r2SCAN gives monoclinic AgAuRb2Te2 [C2/m] a static permittivity of 7.
PBEsol gives Cd2SiS4 [I-42m] (on the lattice of Hg2SiS4) a calculated band gap of 2.1 eV.
GW (G₀W₀@HSE06) predicts that trigonal IrLiS2 [P-3m1] has a calculated smallest direct gap of 2.483 eV.
PET-OMat-S (machine-learned potential) gives tetragonal Cu2NiMo [P4mm] a volume of 13 Å³ per atom.
PET-OMat-S (machine-learned potential) predicts that orthorhombic AuPt2Y2 [Immm] has an energy of formation of -1.1 eV per atom.
r2SCAN gives monoclinic Sn4Ni3 [C2/m] (at 10 gigapascals) a volume of 16 Å³ per atom. Experiment gives Sn4Ni3 (C2/m) at ambient pressure a volume of 17.86 Å³/atom (diffraction).
r2SCAN predicts that orthorhombic WMg3P3 [Cmcm] (remark: without LO-TO splitting) has a top optical phonon of 409 cm⁻¹.
PET-MAD-S 1.6 (machine-learned potential) gives tetragonal SnAl2Se [I-42d] a volume of 27 Å³ per atom.